First-principles data

Q: What does PBEsol give for the (100) surface of RuPt (Pmn21) (8.2 Å film)?
A: The surface energy is 2.9 J/m2.

Task: estimate the LDA result for the (11-20) surface of Si2CGe (P3m1) (6.8 Å film).
Answer: mean distance to the closest neighbouring atom 2.030 Å, film thickness measured between the outermost atomic centers 6.789 Å and shortest interatomic contact 1.762 Å

Q: What does SevenNet-l3i5+D3(BJ) (machine-learned potential) give for P_Te (site 1 of 2) in ε-gallium telluride (1 in every 16 substituted)?
A: The substitution energy E_sub is 0.4 eV.

Task: estimate the PET-OMAD-S (machine-learned potential) result for trigonal Ge2 Si1 Sn1 (P3m1, #156).
Answer: volume 25 A^3/atom

Task: estimate the PBE+D3(BJ) result for an atomically thin sheet of monoclinic Nb1 S8 Sn2 W1 (Cm, #8) (1 monolayer).
Answer: E_vac − EF 5.9 eV

Task: estimate the PBE result for Zn_Pt (next to 2 Al, 4 Cu and 6 Pt) in monoclinic Al2 Cu3 Pt5 (C2/m, #12) (doped with 20% zinc).
Answer: density of states N(E) averaged over approximately EF ± 0.4 eV 0.473 states/eV per atom

Q: What does r²SCAN give for InGa2SbAs2 (C2)?
A: The mass density is 5.471 g/cc, the mean distance to the closest neighbouring atom is 2.543 Å and the average distance from Ga to its 4 nearest neighbors is 2.533 Å.

Task: estimate the PBEsol result for the (100) surface plane of monoclinic titanium orthosilicate (TiSiO4) (C2/m, #12) (4.4-Å-thick slab).
Answer: theoretical minimum vertical band gap 1.817 eV

Task: estimate the PW91 result for a sheet of Zr3TaTe8 (P2/m) (1 layer) (remark: doubtful).
Answer: density of states N(E) averaged over approximately EF ± 0.2 eV 0.484 states/eV per atom

Task: estimate the r²SCAN+rVV10 result for an atomically thin sheet of orthorhombic Mo3 O12 W1 (Amm2, #38) (1 monolayer) (remark: doubtful).
Answer: E_vac − E_CBM 8.0 eV

Task: estimate the WC result for trigonal As1 In6 P2 Sb3(10-10) surface (P31m, #157) (6.7-Å-thick slab).
Answer: E_vac − E_CBM 4.2 eV

Task: estimate the PBEsol result for orthorhombic Br1 Cl1 Cs1 I1 Pb1 (Pmmm, #47).
Answer: mixing enthalpy with respect to P4/mmm CsPbCl2Br and P4/mmm CsPbI2Br 5.765 meV per atom

Q: What does r²SCAN give for monoclinic As3 Br1 I2 Nb3 (Cm, #8)?
A: The density of states N(E) averaged over approximately EF ± 0.4 eV is 0.529 states/eV per atom.

Task: estimate the PBEsol result for Co4PdPtNi8 (P2/m).
Answer: density of states N(E) averaged over approximately EF ± 0.4 eV 1.351 states/eV per atom, spin polarization near EF -68.71 % and highest spin magnetic moment among all atomic sites 1.853 Bohr magnetons

Task: estimate the LDA result for a sheet of CrPtSe4.
Answer: E_vac − EF 5.7 eV

Task: estimate the PBE result for Ge4SnSiN8 (P1).
Answer: cell length a 5.997 Å, b-axis lattice constant 6.000 Å and cell length c 6.002 Å

Task: estimate the r²SCAN result for Si_Ga (next to 1 As and 3 Sb) in CuPt-type Ga2AsSb (1 in every 14 substituted) (remark: doubtful).
Answer: density of states N(E) averaged over approximately EF ± 0.4 eV 0.120 states/eV per atom

Q: What does PBEsol give for zinc-blende magnesium selenide(110) surface (8.4-Å-thick slab)?
A: The IP is 6.3 eV.

Task: estimate the r²SCAN result for orthorhombic B2 Fe1 Ni1(010) surface (Pmn21, #31) (5.1-Å-thick slab).
Answer: density of states N(E) averaged over approximately EF ± 0.2 eV 0.724 states/eV per atom

Task: estimate the PBEsol result for the (010) surface of HfSiO4 (Cmmm) (13.1 Å film).
Answer: theoretical band gap 1.5 eV
As measured, bulk HfSiO4 (amorphous) has a band gap of 6.0 eV.

Q: What does PBEsol give for Mg2Hg2ZnTe5 (Cm)?
A: The cell length a is 14.95 Å, the b-axis lattice constant is 4.524 Å and the cell length c is 11.08 Å.

Q: What does r²SCAN give for Sn2Re2AsS7 (Cm) (middle pair) (remark: doubtful: it includes the strain energy of another functional's geometry)?
A: The pair interaction energy E_int (negative values indicate attraction) is 0.180 eV.

Task: estimate the LDA result for an atomically thin sheet of rhombohedral Cl1 N1 Zn2 (R3m, #160) (3-layer slab) (remark: doubtful).
Answer: E_vac − EF 4.0 eV

Task: estimate the PBE+D2 result for an atomically thin sheet of rhombohedral molybdenum disulfide (4-layer slab).
Answer: conduction-band effective mass 0.74 m0

Q: What does LDA give for α-titanium monoxide?
A: The enthalpy of formation is -3.0 eV/atom.
Measurements on TiO (C2/m) find a formation enthalpy of -542.6 kJ/mol (298 K, Kubaschewski thermochemical tables).

Task: estimate the LDA result for monoclinic Ge1 Si1 Ti1(001) surface (C2/c, #15) (10.9-Å-thick slab).
Answer: density of states N(E) averaged over approximately EF ± 0.2 eV 0.619 states/eV per atom

Task: estimate the PBE+D3(BJ) result for an atomically thin sheet of monoclinic Fe1 Nb4 Se8 (C2/m, #12) (2-layer slab) (remark: doubtful).
Answer: density of states N(E) averaged over approximately EF ± 0.2 eV 0.446 states/eV per atom

Q: What does HSE06@PBE give for rhombohedral Cd1 Mg1 S2(11-20) surface (R-3m, #166) (11.4-Å-thick slab)?
A: The IP is 5.8 eV.

Task: estimate the r²SCAN+D3(BJ) result for monoclinic Ag1 P1 S1 Te1 (Cc, #9) (remark: doubtful: it includes the strain energy of another functional's geometry).
Answer: enthalpy of formation 0.0 eV/atom

Q: What does PBEsol give for the (110) surface of Cu (Fm-3m) (5.1 Å film)?
A: The E_vac − EF is 4.6 eV.
In experiments on the (110) surface of Cu (Fm-3m), the work function is 4.48 eV (single crystal, (110) face, photoelectric yield).

Q: What does PBE give for rhombohedral Bi1 Sb1 Sn1 Te4 (R3m, #160) (remark: doubtful: the gap is so narrow that the bands may be inverted)?
A: The conduction-band effective mass is 0.12 m0.

Task: estimate the PBEsol result for trigonal Mo1 N2 Ti1(10-10) surface (P-3m1, #164) (4.9-Å-thick slab).
Answer: surface energy 2.1 J/m2